DFT results

| formula | space group | case | functional | remark | result | expt. |
|---|---|---|---|---|---|---|
| ZrTi2Ru3 | P4/mmm | - | LDA | - | mean density of states in a window of roughly ±0.2 eV centred on E_F 0.283 states/eV per atom | - |
| CsClF2 | Pnnm | - | LDA | - | m_h* (harmonic average over directions) 3.311 m_0 | - |
| Ag2TlInI4 | P2/m | keeping the Na2TlInI4 lattice | GAM | - | one-third of the trace of the high-frequency dielectric tensor 6.004; long-wavelength refractive index n_∞ averaged over polarisation directions 2.450 | - |
| HgCd5S3Se3 | P3m1 | - | DD-RSH-CAM | - | calculated band gap E_g 1.6 eV | - |
| Al8CoPtNi2 | C2/m | - | r²SCAN | - | volume per atom 14 Å3/atom | - |
| TaZr3Ga2 | Fmm2 | - | GGA-PBEsol | - | lowest zone-centre optic mode frequency (negative when imaginary) 63.02 cm-1; λ_ep 0.461; electron MFP at room temperature 3.920 nm | - |
| In4GaSb3Te3 | Pmm2 | - | r²SCAN | - | average distance between In and its 4 nearest neighbours 2.828 Å | - |
| InAlPSb | R3m | -1.2% uniaxial strain along [1-100] | PBEsol0 | - | calculated min. direct gap 0.725 eV | - |
| Cu3N | Pm-3m | +1.5% uniaxial strain along [111] | MACE-MPA-0 (machine-learned potential) | - | lowest zone-centre optic mode frequency (negative when imaginary) 83.16 cm-1 | - |
| Rb2Ag2HfS4 | C222 | - | r²SCAN | - | m_h* (harmonic average over directions) 0.879 m_0 | - |
| bcc tantalum | - | uniaxial strain ∥ [001]: +2%, transverse dimensions constant | r²SCAN | - | e-ph resistivity at room temperature (I ∥ ab) 15.44 μΩ cm; c-axis electron-phonon resistivity at room temperature 16.05 μΩ cm; λ_ep 1.056; electron MFP at room temperature 3.155 nm | unstrained Ta (Im-3m): resistivity = 12.3 μΩ cm (293 K), electron–phonon coupling constant = 0.65 (empirical value); unstrained Ta (bcc, Im-3m): resistivity = 13.1 μΩ cm (300 K) |
| Ag2CdSiTe4 | I-42m | - | r2SCAN+SOC | - | m_e* 0.08 m_0 | - |
| Pb2Sn2HgS5 | Cm | - | MACE-MPA-0 (machine-learned potential) | - | shear modulus (VRH average) 14.12 GPa; Young's modulus (Voigt–Reuss–Hill average) 36.96 GPa; VRH Poisson's ratio 0.309; isotropic aggregate V_P 2.837 km s⁻¹; transverse sound velocity v_t of the polycrystalline aggregate 1.491 km s⁻¹; Debye temperature (elastic) 166.5 K | - |
| ordered Cd0.4Zn0.6Se | R3m | - | GGA-PBEsol | - | E_form -0.6 eV/atom | - |
| YAlCO | P63mc | - | GGA-PBEsol | - | E_form -1.7 eV/atom | - |
| Cd2RuZn3 | R-3m | - | WC | - | mean density of states in a window of roughly ±0.4 eV centred on E_F 0.397 states/eV per atom | - |
| KBiSTe | R3m | - | r²SCAN | doubtful | m_h* (harmonic average over directions) 2.178 m_0 | - |
| ordered Cd0.625Mg0.375Se0.5Te0.5 | R3m | - | MACE-MPA-0 (machine-learned potential) | - | shear modulus (VRH average) 13.35 GPa; Young's modulus (Voigt–Reuss–Hill average) 35.82 GPa; C11 60.01 GPa; C12 28.67 GPa; C13 24.48 GPa; C33 64.38 GPa | - |
| ZrSc | Pmma | 3/3 SL | GGA-PBEsol | - | volume per atom 23 Å3/atom | - |
| ordered Cd0.25Zn0.75S | Amm2 | keeping the MgZn3S4 lattice | HSE | - | calculated band gap E_g 3.0 eV | Cd0.25Zn0.75S (alloy, P63mc): band gap = 3.2 eV (film, optical absorption) |
| NaBa4AuC2O10 | I-42m | at 12 GPa | r²SCAN | without LO-TO splitting | highest optical phonon frequency at Γ 1510 cm-1 | - |
| TiRu2Si | Fm-3m | - | GGA-PBEsol | - | bulk elastic modulus 268 GPa | - |
| Y2CrN | R-3m | +1.5% equibiaxial strain in (0001) | HSE | - | mean density of states in a window of roughly ±0.2 eV centred on E_F 0.291 states/eV per atom; spin polarization near E_F 12.53 %; maximum local spin moment 4.393 μ_B; total energy per atom referenced to zero strain 5.292 meV/atom; average in-plane stress (tensile positive) 2.744 GPa | - |
| CsLiZnF6 | P312 | - | r²SCAN | - | volume per atom 16 Å3/atom | - |
| ordered Sr0.5Ca0.5AuSn | P-3m1 | - | SevenNet-0 (machine-learned potential) | - | shear modulus (VRH average) 15.94 GPa; Young's modulus (Voigt–Reuss–Hill average) 43.22 GPa; C11 95.94 GPa; C12 56.37 GPa; C13 33.84 GPa; C33 49.47 GPa | - |
| Ba2CuO2Br | R-3m | - | GGA-PBEsol | - | E_form -2.1 eV/atom | - |
| CdHgZn2Se4 | Amm2 | - | Stillinger-Weber (force field) | - | volume per atom 25 Å3/atom | - |
| ordered CuGa0.5Al0.5SeS | P1 | - | LDA | - | E_form -0.7 eV/atom | - |
| Lu2S | P4/nmm | - | GGA-PBEsol | - | volume per atom 22 Å3/atom | - |
| HgScAu2Si2 | P-6m2 | (0001) biaxial strain, ε_∥ = +4.5%, ε_⊥ = 0 | HLE17 | - | calculated band gap E_g 0.0 eV | - |
| layered perovskite Rb2MgF4 | - | - | r²SCAN | without LO-TO splitting | highest optical phonon frequency at Γ 428 cm-1 | - |
| TiSiTa2C4 | P2/m | on the lattice of TiAlTa2C4 | vdW-DF2 | - | mean density of states in a window of roughly ±0.2 eV centred on E_F 0.395 states/eV per atom | - |